BaPd4Ge12 in Im-3, no. 204 by r2SCAN → atomic volume 20 Å³/atom
DyMgB5O10 in P21/c by r2SCAN → atomic volume 9 Å³/atom
RuOF2 in Cmmm, no. 65 by r2SCAN → atomic volume 19 Å³/atom
Co19Ir5 in R-3m, no. 166 by r2SCAN → atomic volume 12 Å³/atom
Cs2HgSiTe4 in C2 by r2SCAN+rVV10 → atomic volume 40 Å³/atom
Zr30BeIn4CBi18 in P31m, no. 157 by r2SCAN → atomic volume 23 Å³/atom
SrGe (strontium monogermanide) in P2_1/c, no. 14 by r2SCAN → atomic volume 28 Å³/atom; vs observed: SrGe (Cmcm): volume 28.46 Å³/atom (diffraction)
Sr15Co2Sc2Ti6O35 in P-1, no. 2 by r2SCAN → atomic volume 13 Å³/atom
Zn3Rh2SnO8 in C2/m, no. 12 by r2SCAN → atomic volume 11 Å³/atom
B6AsP5 in C2, no. 5 by r2SCAN → atomic volume 12 Å³/atom
CsSmS2 in P63/mmc by r2SCAN → atomic volume 30 Å³/atom
zinc-blende MgSe in F-43m by HSE06 → atomic volume 26 Å³/atom
Nd5AgCdBi in Fmmm, no. 69 by PBEsol → atomic volume 29 Å³/atom
AgS3 in C2, no. 5 by r2SCAN+rVV10 → atomic volume 21 Å³/atom
CeUSb2 in R-3m, no. 166 by r2SCAN → atomic volume 33 Å³/atom
BaLa2Sn2Se in Pmmn, no. 59 by r2SCAN+rVV10 → atomic volume 33 Å³/atom
KTi6Nb3Pb3Sn2 in I4mm, no. 107 by r2SCAN+rVV10 → atomic volume 22 Å³/atom
Cu2ZnO4 in I41/amd by r2SCAN+U → atomic volume 11 Å³/atom
PdInTe4 in P2/m, no. 10 by r2SCAN+rVV10 → atomic volume 27 Å³/atom
Ti5TaAlSnO in Pmn2_1, no. 31 by r2SCAN → atomic volume 16 Å³/atom
Mg10Ni3O16 in Pmmn by HSE06 → atomic volume 10 Å³/atom
BaSrCrTaO6 in F-43m, no. 216 by r2SCAN+rVV10 → atomic volume 13 Å³/atom
Mg2Si5N8 in Cc, no. 9 by HSE06 → atomic volume 11 Å³/atom
LiSr3AlSb2Se2 in P2_1/c, no. 14 by r2SCAN+rVV10 → atomic volume 29 Å³/atom